Calculated properties

Crystal	Symmetry	Method	Result	measured
cesium telluride (Cs2Te)	Pnma	HSE06+D3	total magnetic moment per atom 0.00 μB/atom	-
MnP-type platinum silicide	-	revTPSS	heat of formation -0.69 eV atom⁻¹	formation enthalpy -120 kJ/mol (298.15 K)
Ti5Ga2	Imma	DFT (PBEsol)	bulk modulus B 127 GPa	-
CsTi2Nb4Sb6	C2/m	r²SCAN+rVV10	calculated density 6.53 g/cm^3; signed distance to the hull of all other phases (positive above) 67 meV atom⁻¹; E_coh per atom 4.60 eV atom⁻¹; DOS(E_F) 0.54 per eV per atom	-
GdTa3O9	P2_1/m	hybrid DFT (HSE06)	computed E_g (direct) 5.05 eV	-
Zr4MoGe3	I4/mcm	DFT (r2SCAN)	computed E_g 0.00 eV	-
RbZrTi4NbSi10Sb2	Imm2	DFT (r2SCAN)	heat of formation -0.55 eV atom⁻¹	-
Li5Mo7Si4N18	P3m1	DFT (PBEsol)	heat of formation -0.84 eV atom⁻¹	-